Calculated properties

Task: estimate the MACE-MPA-0+D3(BJ) (machine-learned potential) result for MgCdSn₄O₆ (space group Pm, no. 6).
Answer: volume 17.4 Å³ per atom

Q: What does optB88-vdW give for Re₂VS₄Te₂ (space group P3m1, no. 156)?
A: The density of states within about 0.2 eV of the Fermi level is 0.609 states/eV per atom, the spin polarisation near the Fermi level is -12.09 % and the largest spin moment on one atom is 0.804 μB.

Task: estimate the mBEEF result for Sr₄Ca₂SnGeSe₈ (space group C2/m, no. 12) (remark: doubtful: it includes the strain energy of another functional's geometry).
Answer: energy of formation -1.70 eV per atom

Task: estimate the MS0 result for Sr₂CoCuP₂ (space group P6̄m2, no. 187).
Answer: volume 20.3 Å³ per atom

Task: estimate the r2SCAN meta-GGA result for ordered Sr₀.₈Ba₀.₂S (space group I4/mmm, no. 139).
Answer: calculated band gap 2.74 eV

Task: estimate the AM05 result for Zr2Ir2SnAl (space group P-6m2).
Answer: energy of formation -0.71 eV per atom

Q: What does HSE06 hybrid DFT give for Ta₂O₅ (space group C2/m, no. 12)?
A: The calculated smallest direct gap is 4.890 eV and the hole mass (harmonic mean over directions) is 1.246 m_e.
When Ta2O5 (Amm2) is measured, the band gap is 4.0 eV (powder, diffuse reflectance).

Task: estimate the vdW-DF2 result for MoCo3 (space group P4/mmm).
Answer: net moment 0.92 μB per atom